crystal; space group; theory; calculated Eg [eV]; lab value
Ca₂Pt₁₂Ge₇; P-3; HSE06 hybrid DFT; 0.00; -
Te₆O₁₁Cl₂; Cmcm; HSE06 hybrid DFT; 4.14; -
Zn₃Co₂Fe₁₂O₂₄; Imm2; r²SCAN+U; 0.63; -
InZrTaO₆; P-31c; HSE06 hybrid DFT; 4.53; -
Ba₄SbP₂; I-42d; HSE06 hybrid DFT; 0.00; -
HgCd₂Te₃; Cc; GW (G0W0@r²SCAN); 1.05; -
cubic BAs; F-43m; HSE06 hybrid DFT; 1.83; band gap = 1.83 eV (zincblende, single crystal, UV-Vis transmission)
C₇H₁₃Cl₂N₃O₂; P2₁; r²SCAN+rVV10; 4.64; -
ZrAu₄; I4/m; HSE06 hybrid DFT; 0.00; -
NiSnBr₆; P-31c; HSE06 hybrid DFT; 2.98; -
La2IrGa8; P4/mmm; r2SCAN meta-GGA; 0.00; -
Ni6PdPt12; R-3; HSE06 hybrid DFT; 0.00; -